Simulation summary

Formula, Space group, Case, Method, Remark, Result, experimental value
Cu₂ZnSiSe₂S₂, C2, -, DFT (r2SCAN), -, lowest antisite pair formation energy 0.20 eV, -
Zr₃O₃N₂, Cmcm, point defect Znᵢ, "r2SCAN, against HSE06's band edges", -, EC − ED 1.45 eV; depth of the deepest CTL from the closest band edge 1.45 eV, -
TmFeAl, Amm2, -, DFT (r2SCAN), -, formation energy from the elements -0.33 eV atom⁻¹, -
CdZnGe₂Sb₄, I-4, -, DFT (r2SCAN), -, net spin moment 0.00 μB per atom, -
Mo2BC, Cmcm, (101) surface, DFT-PBEsol, -, E_vac − EF 4.57 eV, -
Ca24Co5RhO36, P-3, -, r2SCAN+U, the magnetic order is undecided, largest site-resolved magnetic moment 1.06 μB; magnetization 0.00 T; energy gain of the FM state over the most stable alternative spin configuration -1 meV per magnetic atom, -
HgCd₃Te₄, I-42m, -, DD-r2SCANH with spin-orbit coupling, -, theoretical energy gap 1.03 eV, "Cd0.75Hg0.25Te (alloy, F-43m): optical gap = 1.15 eV (film, electrodeposited as x = 0.72, annealed at 300 C with Hg loss, optical absorption)"
Zn2SiO5, Imm2, -, r2SCAN+rVV10, -, shear modulus μ 31 GPa; Young's modulus (Y) 84 GPa, -
Ag₂HfSe₂S, Cmc2₁, -, r2SCAN+rVV10, -, net spin moment 0.00 μB per atom, -
CaGd2Ni2Sn7, Cmmm, (151) surface, DFT (r2SCAN), "on (151), next to Ni", r2SCAN activation energy for dissociation of adsorbed H₂ 0.23 eV; TS energy for H₂ bond scission calculated with the r2SCAN meta-GGA 0.02 eV, -
Zr3MoN6, Cmc21, -, hybrid DFT (HSE06), -, theoretical energy gap 2.46 eV, -
FeNiSi, Pnma, -, DFT-PBEsol, -, largest site-resolved magnetic moment 1.43 μB; magnetization 0.54 T; Fermi-level spin polarization magnitude 70 %; energy gain of the FM state over the most stable alternative spin configuration 34 meV per magnetic atom, -
MnPd₂, Cmmm, -, DFT (r2SCAN), -, formation energy from the elements -0.43 eV atom⁻¹, -
LaAl₃Ge₃, R-3, -, DFT (r2SCAN), -, mean atomic volume 23.5 A^3/atom, -
Ti3Pd5, P4/mmm, -, DFT (r2SCAN), -, formation energy from the elements -0.63 eV atom⁻¹, -
Co₄Ir₃, R-3m, -, DFT (r2SCAN), -, net spin moment 0.00 μB per atom, -
BaLaMgRuO₆, I-4, -, DFT (r2SCAN), -, mean atomic volume 12.7 A^3/atom, -
HfIrGa, P-62m, -, DFT (r2SCAN), -, mass per unit volume 14.64 g cm⁻³; signed distance to the hull of all other phases (positive above) -69 meV/atom; cohesive energy 6.37 eV atom⁻¹; DOS(EF) 0.31 per eV per atom, -
KInSb₄, Pnma, -, r2SCAN+rVV10, -, mean atomic volume 34.8 A^3/atom, -
Hf3Cu4Si2, P-62m, (20-21) surface, DFT-PBEsol, -, surface energy σ 2.22 J m⁻², -
LiHf₃As₄, P2/c, -, DFT (r2SCAN), -, shear modulus μ 65 GPa; Young's modulus (Y) 160 GPa, -
Cd₂ZnSe₂S, Cmc2₁, point defect Feᵢ, r2SCAN+rVV10, -, lattice volume expansion due to a single iron interstitial 12.9 Å^3; ΔM_tot of the cell on adding one Fe atom 2.12 μB, -
ZrGe, Pnma, (210) face, r2SCAN+rVV10, -, E_vac − EF 4.18 eV, -
cubic GaAs, -, -, DFT (r2SCAN), -, mass per unit volume 5.27 g cm⁻³; cohesive energy 3.30 eV atom⁻¹, "density = 5.32 g/cm³ (cubic, 298 K), cohesive energy = 3.26 eV per atom (bulk 3D crystal)"
delta-SrSiO₃, -, -, DFT (r2SCAN), -, net spin moment 0.00 μB per atom, -
BaBi₃Fe₃TiO₁₂, R3, -, DFT (r2SCAN), -, compression modulus 105 GPa, -
Ho4SiTe3, Cmmm, -, r2SCAN+rVV10, -, shear modulus μ 42 GPa; Young's modulus (Y) 105 GPa, -
Sr₃TeO₆, P2₁/c, -, "a hybrid's calculation of manganese's light (HSE06 ΔSCF on r2SCAN+U's structure, scaled to measurement)", -, Mn²⁺ emission energy 2.327 eV, -
MoO₃, Pbcn, -, "the study of doping limits (r2SCAN, against HSE06's band edges)", -, "upper limit of the Fermi level under n-type doping, measured down from the CBM -0.30 eV", -
BaRuGa₃, Pm-3m, -, DFT (r2SCAN), -, mass per unit volume 6.58 g cm⁻³; signed distance to the hull of all other phases (positive above) -51 meV/atom; cohesive energy 3.90 eV atom⁻¹; DOS(EF) 0.56 per eV per atom, -
Rb₂Zn₃GeP₄, C222, -, hybrid DFT (HSE06), -, theoretical Eg^dir 0.81 eV; theoretical Eg (with SOC) 0.79 eV, -
CaRh₆Si₃As, P-6m2, "(0001) face, sites: 2", "RPA, on RPBE's structures", -, RPA adsorption energy of CO -2.16 eV, -